Simulation summary

Formula & Symmetry & System & Theory & Remark & Result & measured \\
\hline
BaBSe₃ & No. 1 & - & mBEEF & - & calculated smallest direct gap 1.844 eV & - \\
PtIn2 & Fm-3m & - & PBEsol & doubtful & density of states within about 0.4 eV of the Fermi level 0.346 states/eV per atom & - \\
Ti2Sn & I4/mmm & - & PBEsol+SOC & - & density of states within about 0.2 eV of the Fermi level 1.064 states/eV per atom & - \\
titanium niobium antimonide Ti₂NbSb & No. 123 & - & optB88-vdW & - & density of states within about 0.2 eV of the Fermi level 0.825 states/eV per atom; mean Fermi velocity 3.053 10⁵ m/s & - \\
Sr₂Ag₃In intermetallic & No. 8 & - & LDA & doubtful: it includes the strain energy of another functional's geometry & formation energy -0.3 eV/atom & - \\
Mg3CdSTe3 & R3m & - & TM & doubtful & hole mass (harmonic mean over directions) 0.433 m_e & - \\
In3Ga2AlP6 & C222 & - & evGW0@r2SCAN & - & calculated band gap 2.1 eV & - \\
half-Heusler TiPtGe & F-43m & +3% biaxial strain in the (110) plane, other dimensions held & MACE-MPA-0 (machine-learned potential) & - & energy relative to the unstrained cell 33.69 meV/atom; mean in-plane stress, positive in tension 9.262 GPa & - \\
Ag₂Cu₅ intermetallic & No. 139 & - & rMS-RPBEl & doubtful: it includes the strain energy of another functional's geometry & formation energy 0.1 eV/atom & - \\
Nb₂VCu₂ intermetallic & No. 69 & - & r2SCAN & - & lattice constant a 4.502 Å; lattice constant b 4.500 Å; lattice constant c 14.40 Å; density 8.287 g/cm³; mean distance to the nearest neighbour 2.637 Å; mean distance from Cu to its 14 nearest neighbours 2.822 Å & - \\
sodium lithium calcium phosphide Na₂Li₂CaP₂ & No. 166 & on the lattice of Na2Li2SrP2 & WC & - & lowest optical phonon at the zone centre (negative if imaginary) 115.8 cm⁻¹ & - \\
RbCl2F & P4/mmm & - & PET-MAD-S 1.6 (machine-learned potential) & without LO-TO splitting & highest zone-center phonon 470 cm-1 & - \\
Ta₃Mo intermetallic & No. 65 & - & r2SCAN+D3(BJ)-ATM & - & volume 17 Å³/atom & - \\
WTiMo2C4 & Pmm2 & - & LDA & - & calculated band gap 0.0 eV & - \\
CdAlSbS & R3m & - & PBEsol & without LO-TO splitting & highest zone-center phonon 405 cm-1 & - \\
potassium palladium platinum telluride K₂Pd₂PtTe₄ & No. 12 & - & HSE06 & - & mean distance from Pt to its 4 nearest neighbours 2.624 Å; mean distance from Pd to its 4 nearest neighbours 2.621 Å & - \\
Fe₂Al₃ intermetallic & No. 164 & - & PBEsol & not the ground state & transverse speed of sound in a polycrystal 3.635 km/s; elastic Debye temperature 499.3 K & - \\
potassium rubidium copper phosphide KRb₂Cu₃P₂ & No. 166 & - & r2SCAN & - & volume 25 Å³/atom & - \\
B7P2As3Sb2 & R3m & +3.6% biaxial strain in the (11-20) plane, other dimensions held & PBEsol & - & mean in-plane stress, positive in tension 10.87 GPa & - \\
Cs₅AuO₂Se & No. 123 & - & PBEsol & - & formation energy -1.1 eV/atom & - \\
tetragonal strontium tungstate & - & - & r2SCAN & without LO-TO splitting & highest zone-center phonon 933 cm-1 & highest zone-centre phonon = 921 cm⁻¹ (room-temperature Raman scattering) \\
PtNi₅ intermetallic & No. 123 & on the lattice of CoNi5 & r2SCAN & - & mean distance to the nearest neighbour 2.413 Å; mean distance from the Pt site to its 12 nearest neighbours 2.547 Å & - \\
rubidium potassium thallium bromide RbK₂TlBr₄ & No. 10 & - & PBEsol & - & volume 36 Å³/atom & - \\
ordered Cs₂AuSb₀.₅P₀.₅ & No. 38 & - & LAK & - & volume 41 Å³/atom & - \\